K3CO3F (space group R-3c), +2% equibiaxial strain in (10-10) by MACE-MPA-0 (machine-learned potential) => volume per atom 17.5 Å^3/atom [lab value: unstrained K3CO3F (R-3c): volume = 16.27 Å³/atom (diffraction)]
Al3PAs2 (space group P3m1), +1.2% equibiaxial strain in (0001) by HSE => calculated band gap 2.17 eV
Ni7Si4 (space group P-6m2) by MACE-MPA-0 (machine-learned potential) => lowest ω_opt(Γ) (< 0 if imaginary) 63.38 cm-1
RuCo3PdSi10 (space group Cm), under 12 GPa by LDA => density of electronic states g(E) within roughly 0.4 eV on either side of the Fermi level 0.238 states/eV per atom
HfWTi2O8 (space group Cmm2) by SevenNet-0 (machine-learned potential) (remark: without LO-TO splitting) => highest phonon wavenumber at q = 0 (without LO–TO splitting) 707 cm-1
Ba2PbSn3O9 (space group P4/mmm), at 7.5 GPa by r²SCAN (remark: doubtful) => hole conductivity effective mass (directional harmonic mean) 1.437 m_0
Si5Ge2Sn3 (space group Cm), +3% equibiaxial strain in (001) by PW91 (remark: doubtful: the k-mesh, or the interpolation on it, may be too coarse) => density of electronic states g(E) within roughly 0.2 eV on either side of the Fermi level 0.077 states/eV per atom
sodium manganese dioxide (space group P-1) by PBE+U => highest spin magnetic moment among all atomic sites 3.570 μB [lab value: ordered moment = 2.92 μB (for Mn, neutron powder diffraction)]
Co2Ni3Al5 (space group Cmmm) by r²SCAN (remark: doubtful: it includes the strain energy of another functional's geometry) => formation energy per atom -0.61 eV per atom
TbLaTe6, sheet, +1.6% biaxial strain in its plane by GGA-PBEsol => density of electronic states g(E) within roughly 0.2 eV on either side of the Fermi level 0.994 states/eV per atom, spin polarisation of the electronic states near the Fermi level -70.11 %, highest spin magnetic moment among all atomic sites 5.874 μB, E_strain 6.971 meV atom⁻¹, average in-plane stress (tensile positive) 2.804 N/m
B4 magnesium oxide, ε_[1-100] = -2.4%, uniaxial by GW (G0W0@LDA) => calculated min. direct gap 6.074 eV [lab value: unstrained MgO (Fm-3m): band gap = 7.8 eV]
Ga4Sb3P (space group P-43m), -0.5% equibiaxial strain in (001) by PET-OMat-S (machine-learned potential) => E_strain 0.342 meV atom⁻¹, ⟨σ_∥⟩ (tension positive) -0.408 GPa
HfTa3O8 (space group Immm) by SevenNet-l3i5 (machine-learned potential) => volume per atom 12.2 Å^3/atom
Sn3GeSi2N8 (space group Pm), +1.5% uniaxial strain along [010], other dimensions held by GGA-PBE => average nearest-neighbor distance 1.861 Å, min. N–1NN distance 1.734 Å, maximum first-shell bond length around nitrogen 2.086 Å
GaAlP2 (space group Pmc2_1) by GGA-PBEsol => volume per atom 20.3 Å^3/atom
HgPbTe2 (space group P4/mmm) by r²SCAN => density of electronic states g(E) within roughly 0.2 eV on either side of the Fermi level 0.332 states/eV per atom, Fermi velocity averaged over the Fermi surface 5.987 10⁵ m/s